Simulation summary

Experimentally, unstrained Li2ZrTeO6 (R3) has a volume of 10.69 Å³/atom (diffraction). Calculations on Li2ZrTeO6 [R3] (+0.8% biaxial strain in the (0001) plane) with LDA+SOC yield a volume of 10.5 Å³/atom.
With PET-MAD-S 1.6 (machine-learned potential), we obtain for BaSrF4 [R-3m] a heat of formation of -4.23 eV/atom.
Calculations on orthorhombic OsRuB4 [#25] (under biaxial strain of +1% in the (001) plane) with r²SCAN yield a mean density of states in a window of roughly ±0.2 eV centred on E_F of 0.191 states/eV per atom, a ΔE vs. the undeformed cell of 3.685 meV atom⁻¹ and an average in-plane stress (tensile positive) of 6.411 GPa.
Experiment gives BAs (F-43m) a band gap of 1.81 eV (cubic). Calculations on cubic boron arsenide [#216] with HSE06 yield a computed bandgap energy of 1.92 eV.
With GGA-PBEsol, we obtain for NbSiCSn [P3m1] a total density of states (TDOS) at E_F of 0.971 states/eV per atom.
With PBE0@PBE, we obtain for NaYF4 [R-3m] (at 2.5 GPa) a computed E_g (direct) of 10.19 eV.
With MACE-MPA-0 (machine-learned potential), we obtain for wurtzite gallium arsenide (+1.2% uniaxial deformation along [0001]) a min. optical phonon freq. at Γ (imag. as negative) of 63.00 cm-1.
In the lab, unstrained BN (hexagonal, P63/mmc) shows a band gap of 6.5 eV (approximate value). Calculations on BN [Fmm2] (-2% uniaxial strain along [010]) with LDA yield a computed bandgap energy of 3.09 eV.
Calculations on trigonal germanium nitride [#159] (under 8 GPa) with GGA-PBEsol yield a computed bandgap energy of 2.61 eV.
With HSE06, we obtain for a two-dimensional crystal of ordered Bi2S1.5Te1.5 (biaxially strained in plane by +0.8%) a VBM depth below vacuum of 5.87 eV.
Calculations on orthorhombic PdMoS4 [#74] with r²SCAN+rVV10 yield a mean density of states in a window of roughly ±0.4 eV centred on E_F of 0.548 states/eV per atom.
With GGA-PBE, we obtain for orthorhombic Mn2FeGe [#40] (-1.5% uniaxial deformation along [001]) a volume of 11.9 Å³/atom.
With GGA-PBEsol, we obtain for orthorhombic Ni3Cd3AlAs [#25] (under 2.5 GPa) a longest center-to-vertex distance in the Ni coordination polyhedron of 2.979 Å and a ΔV/V of -2.137 %.
With MACE-MPA-0 (machine-learned potential), we obtain for orthorhombic Hf4Zr3Mn [#25] a min. optical phonon freq. at Γ (imag. as negative) of 37.04 cm-1.
With GGA-PBEsol, we obtain for rhombohedral Hf5CO4 [#166] a crystal density of 13.81 g/cm³, an average nearest-neighbor distance of 2.241 Å, an a-axis length of 3.254 Å, a lattice constant c of 38.11 Å and an average of the 6 shortest interatomic distances from the O site of 2.277 Å.
Calculations on monoclinic MgAg2SnSe4 [#12] with GGA-PBEsol (remark: doubtful: it includes the strain energy of another functional's geometry) yield a heat of formation of -0.43 eV/atom.
With GGA-PBE, we obtain for orthorhombic scandium tantalate [#65] (remark: without LO-TO splitting) a highest phonon wavenumber at q = 0 (without LO–TO splitting) of 791 cm-1.
Experimentally, WS2 (P63/mmc) has a Young's modulus of 302.4 GPa (monolayer). Calculations on 2H-tungsten disulfide [#194] with rev-vdW-DF2 yield a G_VRH of 43.61 GPa, a Hill Young's modulus E_H of 105.2 GPa, an elastic stiffness coefficient c11 of 243.9 GPa, an elastic stiffness coefficient c12 of 53.70 GPa and an elastic stiffness coefficient c13 of 10.81 GPa.
With PET-MAD-S 1.6+D3(BJ) (machine-learned potential), we obtain for hexagonal HfSiC2 [#186] a G_VRH of 77.01 GPa, a Hill Young's modulus E_H of 200.2 GPa, an elastic stiffness coefficient c11 of 288.0 GPa, an elastic stiffness coefficient c12 of 99.25 GPa, an elastic stiffness coefficient c13 of 108.3 GPa and an elastic stiffness coefficient c33 of 290.7 GPa.
Calculations on cubic AgSn3 [#221] with PET-MAD-S 1.6 (machine-learned potential) yield a bulk modulus K of 53 GPa.
Calculations on rhombohedral Sr3CoIrO6 [#167] (under biaxial strain of +1.5% in the (0001) plane) with GGA-PBEsol yield an out-of-plane strain ε_⊥ for the (0001) orientation of -0.851 %.
Calculations on hexagonal Pd2CoNiGe2 [#187] (fixed Pd2PtNiGe2 cell) with GGA-PBEsol yield an average nearest-neighbor distance of 2.530 Å and an average of the 3 shortest interatomic distances from the Co site of 2.403 Å.
Calculations on a two-dimensional crystal of tin selenide (biaxially strained in plane by +1.5%) with MACE-MPA-0 (machine-learned potential) (remark: without LO-TO splitting) yield a highest phonon wavenumber at q = 0 (without LO–TO splitting) of 188 cm-1.
Calculations on trigonal La2YAl3O9 [#164] (+0.8% uniaxial deformation along [11-20]) with AM05 yield an electron effective mass m* of 0.51 mₑ.